ScTlGeBr6 (P312), (11-20) surface, 7.0 Å film | r²SCAN | γ_surf 0.10 J/m²
Cs2PaF7 (C2/c) | r²SCAN | minimum nearest-neighbour distance 2.164 Å
MnFeAl₄ (P4/mmm, No. 123) | GGA-PBEsol | S-wave velocity of the polycrystalline material 4.655 km/s | Debye characteristic temperature from elastic data 657.0 K
ordered Ga₃.₅Al₀.₅N₃P (P3m1, No. 156) | r²SCAN | lattice parameter a 3.325 Å | c-axis length 22.08 Å
AgPSe (1 0 0) surface (Pnma, No. 62), thickness t = 18.4 Å | HISS+SOC (remark: doubtful) | conduction band minimum below the vacuum level 4.53 eV
AgSe2NbO7 (Cmcm), Bi substituting for Se, 1 in 8 | HSE06+D3(BJ) | theoretical maximum gap around the Fermi energy 1.728 eV | theoretical occupied-unoccupied gap 1.009 eV | total spin magnetic moment of the cell 1 Bohr magnetons | maximum local spin moment 0.317 Bohr magnetons; vs expt.: undoped AgSe2NbO7 (Cmcm): band gap 3.12 eV (powder, 295 K, diffuse reflectance)
NiTa₂O₆ (P4₂/mnm, No. 136), Ti_Ni, 1 out of 4 | r²SCAN | total spin magnetic moment of the cell 6.003 Bohr magnetons | maximum local spin moment 1.557 Bohr magnetons
RhCu₂In (1 0 0) surface (I-4m2, No. 119), thickness t = 3.9 Å | r²SCAN | nearest-neighbor distance averaged over all atoms 2.552 Å | distance between the top and bottom atomic planes of the slab 2.624 Å | minimum nearest-neighbour distance 2.496 Å
Ba₂NiO₄ (0 0 1) surface (I4/mmm, No. 139), thickness t = 6.4 Å | GGA-PBEsol | density of states within about 0.2 eV of the Fermi energy 0.896 states/eV per atom
α-YSF | r²SCAN | theoretical VBM–CBM gap 1.77 eV
Ba₃CaIr₂O₉ (P-3m1, No. 164), v_O× (next to 1 Ir), supercell of 30 atoms | HSE | spin polarisation near the Fermi level -97.94 % | total spin magnetic moment of the cell 8 Bohr magnetons | maximum local spin moment 1.222 Bohr magnetons
TaVN (P3m1), (11-20) surface, 7.5 Å film | PET-OMat-S (machine-learned potential) | γ_surf 2.69 J/m²
TiNb₂Sb (P4₂/mmc, No. 131), In_Sb, 1 out of 8 | MACE-MPA-0 (machine-learned potential) | substitution energy 1.06 eV
Ta₄VCrFe₂ (P4/mmm, No. 123) | r²SCAN | cell volume per atom 14.7 Å^3/atom
Y6CoBr10 (P-1), (001) surface, 8.4 Å film | GGA-PBEsol | maximum local spin moment 0.057 Bohr magnetons
Pd₂Cu₄Ag (Cm, No. 8) | EAM (force field) | S-wave velocity of the polycrystalline material 1.684 km/s | Debye characteristic temperature from elastic data 237.6 K
CuAlSeTe (0 1 0) surface (Cc, No. 9), thickness t = 12.2 Å | GGA-PBEsol | conduction band minimum below the vacuum level 4.40 eV
CsCuS (1 0 0) surface (Cmcm, No. 63), thickness t = 10.5 Å | HSE | theoretical VBM–CBM gap 1.92 eV
VSiTe (P4/nmm, No. 129), sheet, 1 layer thick | rVV10 | formation energy -0.16 eV/atom
YHf₄Ru₅ (1 0 1) surface (P4/mmm, No. 123), thickness t = 12.7 Å | GGA-PBEsol | density of states within about 0.2 eV of the Fermi energy 0.393 states/eV per atom
Sr₆Ag₆Zn₁₅Ga (P1, No. 1) | HSE12s | density of states within about 0.4 eV of the Fermi energy 0.397 states/eV per atom
WC-type NbN, Ni_Nb, 1 out of 18 | HSE | density of states within about 0.4 eV of the Fermi energy 0.096 states/eV per atom
Pd₂Si (P31m, No. 157), Ge_Pd (4-fold site), 1 out of 18 | GGA-PBEsol | substitution energy 2.82 eV
Zr₂Sn₃S₅Se₅ (P3m1, No. 156), I_Se (site 5 of 5), 1 out of 15 | HSE06+D3(BJ) (remark: doubtful: it includes the strain energy of another functional's geometry) | substitution energy 0.22 eV